DFT results

When ordered Na0.5Li0.5HgI3 (space group No. 8) is calculated with r²SCAN+SOC, the volume is 38.4 Å³/atom. We ran DFT (LDA) on Fe2CoPd3 (space group P2/m) and found that its volume is 12.6 Å³/atom. We ran r²SCAN+D3(BJ)-ATM on Zr2SSe2Te (space group Cm) (-1.5% uniaxial strain along [010]) and found that its volume is 26.7 Å³/atom. We ran WC on NaCl-type hafnium(IV) carbide and found that its volume is 12.3 Å³/atom. When CuNaC2 (space group No. 123) (+1% [100] uniaxial strain) is calculated with DFT-r2SCAN, the volume is 17.2 Å³/atom. When CsI2 (space group C2/m) (-1% biaxial strain in the (100) plane) is calculated with DFT-PBEsol, the volume is 51.3 Å³/atom. When ordered In0.75Ga0.25As0.5P0.5 (space group No. 25) is calculated with PET-OMAD-S+D3(BJ) (machine-learned potential), the volume is 24.6 Å³/atom. We ran PET-OMat-S (machine-learned potential) on ordered Sn0.25Si0.75 (space group No. 59) (-3% [010] uniaxial strain) and found that its volume is 23.4 Å³/atom. We ran DFT (LDA) on Lu2Si2O7 (space group C2/m) and found that its volume is 12.3 Å³/atom. As measured, it has a volume of 12.51 Å³/atom (293 K, diffraction). When In7P2AsSb4 (space group No. 160) is calculated with DFT-PBEsol, the volume is 31.0 Å³/atom. We ran PET-MAD-S 1.6 (machine-learned potential) on Al2GaP2Sb (space group No. 119) (external pressure of 1 GPa) and found that its volume is 22.8 Å³/atom. We ran BEEF-vdW on stannite Cu2CdSiTe4 (space group I-42m) and found that its volume is 29.5 Å³/atom. We ran MACE-MPA-0 (machine-learned potential) on CeSeH (space group No. 194) and found that its volume is 18.4 Å³/atom. When FeYSi (space group No. 129) is calculated with mBEEF, the volume is 17.5 Å³/atom. When ZrRuC (space group P-62m) is calculated with MS0, the volume is 12.6 Å³/atom. When CoB (space group I41/amd) is calculated with DFT-PBEsol, the volume is 7.6 Å³/atom. In the lab, CoB (Pnma) shows a volume of 7.86 Å³/atom (diffraction).